When In3Lu (Pm-3m) is measured, the volume is 23.59 Å³/atom (diffraction). Calculations on In3Lu (space group Pm-3m, no. 221) with PW91 yield an average volume per atom of 24.5 A^3/atom.
With DFT (PBE), we obtain for Zn3BeTe4 (space group Cm, no. 8) (uniaxial strain ∥ [001]: +1%) an average volume per atom of 27.8 A^3/atom.
With MACE-MPA-0 (machine-learned potential), we obtain for Al3CuNiPt (space group P3m1, no. 156) an average volume per atom of 13.2 A^3/atom.
With EAM (force field), we obtain for Ti2CuAl3 (space group Cm) an average volume per atom of 16.3 A^3/atom.
Calculations on WMo3N2 (space group P-4m2) (P-4m2 order with 50% unlike pairs) with PET-OMAD-S (machine-learned potential) yield an average volume per atom of 11.8 A^3/atom.
Calculations on MoSTe (space group P63mc) with PBE+D3(BJ) yield an average volume per atom of 20.3 A^3/atom.
Calculations on ordered Cd0.5Hg0.5Te (space group R3m, no. 160) (uniaxial strain ∥ [1-100]: -1.5%) with Stillinger-Weber (force field) yield an average volume per atom of 33.7 A^3/atom.
Calculations on Al2LuLaO6 (space group I-42m, no. 121) (ε_biax = +2% in the (001) plane) with DFT (PBE) yield an average volume per atom of 10.9 A^3/atom.
Calculations on In4ZnCdO8 (space group F-43m, no. 216) (P = 20 GPa) with r2SCAN meta-GGA yield an average volume per atom of 12.1 A^3/atom.
Calculations on Nb4Ta2HfN7 (space group Cm, no. 8) with PET-MAD-S 1.6 (machine-learned potential) yield an average volume per atom of 11.0 A^3/atom.
Calculations on ordered Cd0.75Hg0.25Te (space group Cm, no. 8) with DFT (PBEsol) yield an average volume per atom of 34.3 A^3/atom.
Calculations on Cu5Ni (space group C2/m, no. 12) (ε_biax = -1.5% in the (001) plane) with PET-OMat-S (machine-learned potential) yield an average volume per atom of 11.3 A^3/atom.